Compound & Space group & Case & Method & Remark & Result & observed \\
\hline
Y2InGaO6 & P-6m2 & at 6 GPa & PBE & - & cell length a 3.587 angstrom; lattice constant c 11.81 angstrom; ρ$_{calc}$ 5.785 g/cc; average nearest-neighbor distance ⟨d$_{NN}$⟩ 2.058 angstrom; distance from oxygen to the closest atom in its first coordination shell 1.861 angstrom; largest O–ligand distance in the first coordination shell 2.293 angstrom & - \\
Al2Ni & Immm & - & PBEsol & - & density of states N(E) averaged over approximately E$_F$ ± 0.2 eV 0.266 states/eV per atom; avg. Fermi velocity v$_F$ 7.723 10⁵ m/s & - \\
NiO & R-3m & -1.2% uniaxial strain along [0001] & PBEsol & - & magnetic moment per atom 0.00 Bohr magnetons per atom & - \\
tetragonal In$_2$GaAs$_3$ (indium gallium arsenide) & I$\bar{4}$m2 & -3% biaxial strain in the (001) plane & PBEsol & - & cell volume per atom 25.5 Å3/atom & - \\
GaB3N3Sb & Pmm2 & - & revPBE+D3(BJ) & - & density of states N(E) averaged over approximately E$_F$ ± 0.2 eV 0.166 states/eV per atom & - \\
Sn$_2$GeTe$_4$Se$_2$ & - & atomically thin sheet & r2SCAN & - & WF 5.41 eV & - \\
NaAgTe & P4/nmm & - & r2SCAN & - & orientationally averaged effective hole mass (harmonic average) 0.290 m₀; VRH shear modulus G 13.48 GPa; aggregate Young's modulus Y (VRH) 35.45 GPa; C11 62.41 GPa; C12 10.14 GPa & - \\
trigonal Cd$_2$HgZnS$_4$ (cadmium mercury zinc sulfide) & P3m1 & - & SevenNet-l3i5 (machine-learned potential) & - & cell volume per atom 24.9 Å3/atom & - \\
PtNiSi2 & Pmn21 & +1.5% uniaxial strain along [010] & PBE & - & density of states N(E) averaged over approximately E$_F$ ± 0.2 eV 0.275 states/eV per atom & - \\
geikielite (magnesium titanate) & - & - & PBEsol0 & - & calculated band gap 5.96 eV & band gap 3.7 eV (298 K) \\
hexagonal ScAuGe (scandium gold germanide) & P6$_3$mc & +1% biaxial strain in the (11-20) plane & PET-OMAD-S (machine-learned potential) & - & cell volume per atom 18.3 Å3/atom & unstrained ScAuGe (P63mc): volume 18.34 Å³/atom (diffraction) \\
trigonal Mg$_2$SnSe$_2$Te & P3m1 & at 1.5 GPa & PBEsol & - & calculated band gap 0.22 eV & - \\
rhombohedral Li$_2$MgMn$_3$O$_8$ (lithium magnesium manganese oxide) & R$\bar{3}$m & -2.4% biaxial strain in the (0001) plane & CHGNet 0.3.0 (machine-learned potential) & - & cell volume per atom 10.0 Å3/atom & - \\
hexagonal ZrMoS$_4$ (zirconium molybdenum sulfide) & P$\bar{6}$m2 & - & LDA & doubtful & density of states N(E) averaged over approximately E$_F$ ± 0.2 eV 0.185 states/eV per atom & - \\
orthorhombic Zr$_2$Ti$_2$NbN$_5$ (zirconium titanium niobium nitride) & Immm & at 4 GPa & PBEsol & - & density of states N(E) averaged over approximately E$_F$ ± 0.2 eV 0.396 states/eV per atom & - \\
SnVGe2 & P-4m2 & - & HSE03 & - & magnetic moment per atom 0.25 Bohr magnetons per atom & - \\
tetragonal zirconia & - & +1% uniaxial strain along [001] & PBEsol & - & lowest optical-branch frequency at the BZ center (negative for an imaginary mode) 105.8 cm-1 & - \\
monoclinic Sr$_2$Ni$_2$In intermetallic & C2/c & - & PBE & - & maximum spin magnetic moment on a single atom 0.000 Bohr magnetons & - \\
rhombohedral Na$_2$NbBiO$_6$ (sodium niobium bismuth oxide) & R3 & - & LDA & doubtful: it includes the strain energy of another functional's geometry & formation energy -2.06 eV atom⁻¹ & - \\
BaCl2 & Pnma & - & PBEsol & - & calculated lowest direct band-gap energy E$_{dir}$ 4.882 eV & - \\
Ca4GaSb & R-3m & - & PBEsol & - & calculated band gap 0.00 eV & - \\
orthorhombic Sc$_2$InN$_3$ (scandium indium nitride) & Immm & at 6 GPa & LDA & - & calculated band gap 1.04 eV & - \\
rhombohedral In$_2$GaAlO$_6$ (indium gallium aluminum oxide) & R3 & +1.2% uniaxial strain along [1-100] & PBE & - & calculated lowest direct band-gap energy E$_{dir}$ 1.919 eV & - \\
rhombohedral Ti$_4$CrN$_5$ (titanium chromium nitride) & R$\bar{3}$m & at 12 GPa & PBE & - & cell length a 2.965 angstrom; lattice constant c 35.65 angstrom; ρ$_{calc}$ 5.753 g/cc; average nearest-neighbor distance ⟨d$_{NN}$⟩ 2.077 angstrom; distance from titanium to the closest atom in its first coordination shell 2.087 angstrom; largest Ti–ligand distance in the first coordination shell 2.103 angstrom & - \\